- Sc2TcCu [Fm-3m]: r²SCAN calculated bandgap energy 0.00 eV
- trigonal ZnLuLiF6 [No. 149]: r²SCAN calculated bandgap energy 6.28 eV
- cubic HfAs [No. 225]: r²SCAN calculated bandgap energy 0.00 eV
- rhombohedral Bi2SrPo4 [No. 166]: HSE calculated bandgap energy 0.42 eV
- trigonal Ag3PF6 [No. 162]: r2SCAN+rVV10 calculated bandgap energy 0.00 eV
- tetragonal indium monosulfide [No. 91]: HSE calculated bandgap energy 1.26 eV; vs observed: InS (Pnnm): band gap = 1.9 eV (single crystal, 300 K, optical measurements)
- cubic caesium heptafluoroxenate [No. 198]: HSE calculated bandgap energy 4.87 eV
- rhombohedral InNaBr2 [No. 166]: DD-r2SCANH with spin-orbit coupling calculated bandgap energy 3.66 eV
- orthorhombic NiSi4P3 [No. 25]: r²SCAN calculated bandgap energy 0.00 eV
- Na2Ta2O5F2 [I41md]: HSE calculated bandgap energy 5.42 eV
- monoclinic Zn2GeSiAs4 [No. 5], start: r²SCAN: GW (G₀W₀@r2SCAN) calculated bandgap energy 1.67 eV
- monoclinic Pb2NaIO6 [No. 14]: r2SCAN+rVV10 calculated bandgap energy 3.42 eV